DFT results

crystal	space group	case	method	theoretical bandgap energy [eV]	experiment
Ca3Mg4Sc	P4/mmm	(110) surface, 13.4 Å film	MS-B86bl	0.00	-
tetragonal NbHf₂C₃	I4/mmm, no. 139	(001) slab, 6.8 Å film	MVS	0.00	-
PtAgBi6	R-3	-	HSE06 hybrid DFT	0.00	-
Li2SeI6	R-3	sheet, 3 layers	MS0	2.13	-
tetragonal CoRhTi₄	P4/mmm, no. 123	-	HISS	0.00	-
La6Sn3O2	I4/mmm	-	GGA-PBEsol	0.00	-
YAgSe2	P-421m	-	HSE06 hybrid DFT	1.86	-
orthorhombic Ca₂CdAsBi	Cmc2₁, no. 36	(100) slab, 8.9 Å film	HISS+SOC	0.59	-
monoclinic FeMn₂	C2/m, no. 12	(001) slab, 11.2 Å film	HSE06 hybrid DFT	0.00	-
tetragonal CdPb₄S₅	I4/m, no. 87	-	HSE06 hybrid DFT	1.45	-
orthorhombic Sc₃P	Pnma, no. 62	(010) slab, 12.4 Å film	HSE06 hybrid DFT	0.00	-
tetragonal Ir₂MnHf₃	P4/mmm, no. 123	(110) slab, 4.6 Å film	GGA-PBEsol	0.00	-
trigonal NiMnS₂O₈	P-3m1, no. 164	-	HSEsol	4.75	-
tetragonal ScGeO	P4/nmm, no. 129	(100) slab, 3.7 Å film	WC	0.00	-
monoclinic RbO₂F₂	C2/m, no. 12	(100) slab, 13.3 Å film	HSEsol	0.00	-
CaTl2PbBr6	R3	-	DSH	5.25	-
hexagonal Sn₈Co	P-62m, no. 189	-	r2SCAN+rVV10	0.00	-
tetragonal Ba₅O₄	I4/m, no. 87	-	HLE17	0.00	-
tetragonal ZnPt₂LaSi	P4/nmm, no. 129	(100) slab, 6.3 Å film	vdW-DF2	0.00	-
hexagonal Hf₂CSi	P6₃/mmc, no. 194	(11-20) slab, 8.1 Å film	HISS	0.00	-
monoclinic In₃Pd₂Ca₂	C2/m, no. 12	(001) slab, 13.6 Å film	HSE06 hybrid DFT	0.00	-
monoclinic CuFrAs	C2/m, no. 12	-	optPBE-vdW	0.00	-
trigonal Al₃GaP₃As	P3m1, no. 156	(11-20) slab, 9.7 Å film	GGA-PBEsol	1.59	-
orthorhombic ZnP₂	Pna2₁, no. 33	(100) slab, 4.6 Å film	HSE06 hybrid DFT	2.27	ZnP2 (P43212): band gap = 2.22 eV (roughly, an indirect gap, at 4.2 K, by optical absorption, on a single crystal)
monoclinic Y₅CS₅	C2/m, no. 12	-	HSE06 hybrid DFT	0.00	-
rhombohedral PbIn₂CaBr₆	R3, no. 146	-	GGA-PBEsol	2.79	-
monoclinic Ga₂Co₄Ca₃	C2/m, no. 12	(110) slab, 7.6 Å film	HSE06 hybrid DFT	0.00	-
monoclinic Zr₂Hf₃S₈Te₂	Cm, no. 8	atomically thin sheet, 1 layer	r2SCAN+D3(BJ)	0.28	-
orthorhombic MgGeSbAs	I2₁2₁2₁, no. 24	-	HSE12	1.23	-
tetragonal SnZn₂GeAs₄	I-4, no. 82	-	r2SCAN meta-GGA	0.50	-
VS2H	R3m	-	HSE06+D3(BJ)	1.51	-
tetragonal Zn₅S₂SeTe₂	I-4m2, no. 119	(100) slab, 6.1 Å film	HISS	2.50	-